First-principles data

Al₂GaN₃ [P6₃mc], N-site O (O_N) (next to 1 Al and 3 Ga), dopant: O, 16.7%
functional: revPBE
calculated maximum bandgap in the neighbourhood of the Fermi energy: 1.032 eV
calculated energy separation between the highest filled and lowest empty states: 0.000 eV
experimental value: Al2GaN3 (alloy, P63mc): band gap = 4.87 eV (film, optical transmittance and reflectance)

Au₂MgPt₈Zn [Cm]
functional: GGA-PBEsol
cell volume per atom: 15.3 Å^3/atom

Pt2Ge [P31m], neutral Ge vacancy (site 1 of 2), 27-atom cell
functional: GGA-PBEsol
average outward displacement of the defect's nearest neighbors: -0.098 Å
maximum change in position of a host atom: 0.608 Å

GaGe₂SbSeTe₄ [P3m1]
functional: rVV10
mass density: 5.915 g cm⁻³
average distance from each atom to its closest neighbor: 2.928 Å
a-axis length: 4.220 Å
c: 16.86 Å
average distance from Te to its 3 nearest neighbors: 2.954 Å
average distance from Se to its 3 nearest neighbors: 2.885 Å

(100) HfO₆Sr₂Ti surface [I4/m], 5.7-Å-thick slab
functional: GGA-PBE
surface energy per unit area: 0.89 J/m^2

(001) Pd₄Se surface [P4̄2₁c], 11.3-Å-thick slab
functional: GGA-PBE
DOS near EF (about ±0.2 eV): 0.652 states/eV per atom

GaSb, (101̄0)-oriented film, thickness of about 11 Å, with substitution of the outermost Sb by As
functional: PBEsol+D3(BJ)
ionization energy: 4.75 eV

PdPtSe₄ [P2/m]
functional: optB88-vdW
DOS near EF (about ±0.4 eV): 0.360 states/eV per atom

CsCl-type AlRu, Ru-site Cu (Cu_Ru), site fraction 1/16
functional: revTPSS
remark: doubtful
DOS near EF (about ±0.4 eV): 0.660 states/eV per atom

HfSiO4 [Fmmm]
functional: GGA-PBEsol
a-axis length: 5.567 Å
b lattice parameter: 13.53 Å
c: 14.96 Å
mass density: 3.190 g cm⁻³
average distance from each atom to its closest neighbor: 1.721 Å
average distance from Si to its 4 nearest neighbors: 1.632 Å
experimental value: HfSiO4 (hafnon, zircon type, I41/amd): density = 7 g/cm³

CuAu-ordered AlAs₂Ga
functional: PW91
Debye temperature from elastic constants: 350.9 K

Pd3P2S8 [P-3m1], sheet, 1 layer
functional: r2SCAN+D3(BJ)
enthalpy of formation: -0.37 eV atom⁻¹